Calculated properties

CaCd2As2 (P-3m1), -1.5% biaxial strain in the (0001) plane by HSE06@PBE -> calculated band gap 0.85 eV
Cs2LiYCl6 (Fm-3m), external pressure of 4 GPa by PBE0 -> calculated band gap 7.02 eV; vs expt.: Cs2LiYCl6 (Fm-3m) at ambient pressure: band gap 7.5 eV (estimate from optical spectroscopy)
SbScSe2Te (R3m) by LDA (VWN) -> calculated band gap 0.48 eV
wurtzite GaN (P63mc), (0001) biaxial strain, ε = +3% by RPBE+D3 -> calculated band gap 1.27 eV; vs expt.: unstrained GaN (2H, P63mc): band gap 3.39 eV (300 K)
Pb2TiSnO6 (Pmm2), in the unit cell of Pb2ZrSnO6 by DFT (r2SCAN) -> calculated band gap 2.34 eV
In2SeS, two-dimensional (2D) nanosheet by DFT (PBE) -> calculated band gap 1.51 eV
PdCuAuIn (F-43m), external pressure of 5 GPa by DFT (PBE) -> calculated band gap 0.00 eV
SrTiO3 (P4mm) by DFT (PBEsol) -> calculated band gap 1.86 eV; vs expt.: SrTiO3 (cubic perovskite, Pm-3m): band gap 3.2 eV